Simulation summary

Crystal  Symmetry  Case  Functional  Remark  Result  experiment
cubic AlF₃  Pm3̄m  -3% biaxial strain in the (001) plane  GW (G0W0 from PBEsol)  -  computed smallest direct gap 13.45 eV  unstrained AlF3 (R-3c): band gap = 11.0 eV (approximate value)
monoclinic O₄SiSn  Cc  -  MACE-MPA-0+D3(BJ) (machine-learned potential)  -  shear modulus (Hill average) 9.86 GPa; Young's modulus (Hill average) 20.30 GPa; Poisson's ratio (Hill average) 0.029; longitudinal speed of sound in a polycrystal 2.531 km/s; transverse speed of sound in a polycrystal 1.763 km/s; elastic Debye temperature 216.1 K  -
MoTi3V2N6  Pmm2  -  PBEsol  -  density 6.453 g/cm³; mean distance to the nearest neighbour 2.064 Å; lattice constant a 2.937 Å; lattice constant b 4.177 Å; lattice constant c 8.923 Å; mean distance from the Mo site to its 6 nearest neighbours 2.125 Å  -
SnGe7Si2  R3m  -  PBE  -  formation energy 0.1 eV/atom  -
trigonal CaN₂Zn₂  P3̄m1  -  r2SCAN  -  computed smallest direct gap 1.133 eV  band gap = 1.98 eV (trigonal, isostructural to CaMg2N2, ceramic, 10 K, photoluminescence)
metacinnabar (HgS)  -  -  PBEsol  -  volume 25 Å³/atom  volume = 25.05 Å³/atom (diffraction)
rhombohedral GaN₄Sc₃  R3̄m  on the lattice of Sc3InN4  optB88-vdW  -  computed band gap 0.6 eV  -
Cu3Se2  Cmm2  -3.6% biaxial strain in the (001) plane  PBE  doubtful: it relaxed to a cell whose proportions differ from the given one's by over 8%  density of states within about 0.2 eV of the Fermi level 0.781 states/eV per atom; energy relative to the unstrained cell 9.865 meV/atom; mean in-plane stress, positive in tension -2.420 GPa  -
monoclinic Al₂CuNi  P2/m  -  EAM (force field)  doubtful: it relaxed to a cell whose proportions differ from the given one's by over 8%  lowest optical phonon at the zone centre (negative if imaginary) 83.03 cm⁻¹  -
tetragonal HgTe₅Zn₄  I4̄  -  LAK  -  hole mass (harmonic mean over directions) 0.210 m_e  -
simple cubic BaBiO₃  -  -  PBEsol  -  formation energy -1.9 eV/atom  -
rhombohedral Al₃GaS₆  R3  -  HSE06@PBE  -  computed band gap 2.7 eV  -
trigonal Hf₂Se₆Zr  P3̄m1  +1.2% biaxial strain in the (0001) plane  LDA  -  computed band gap 0.2 eV  -
hexagonal Mo₃S₈W  P6̄m2  -0.75% uniaxial strain along [11-20]  PBE+D3(BJ)  -  hole mass (harmonic mean over directions) 0.733 m_e; energy relative to the unstrained cell 0.769 meV/atom; uniaxial stress, positive in tension -1.725 GPa  -
monoclinic O₅TiW  Pm  -  PBEsol  doubtful: it relaxed to a cell whose proportions differ from the given one's by over 8%  volume 13 Å³/atom  -
Li2TaNbO6  R-3  +0.5% uniaxial strain along [11-20]  MACE-MPA-0 (machine-learned potential)  -  volume 11 Å³/atom  -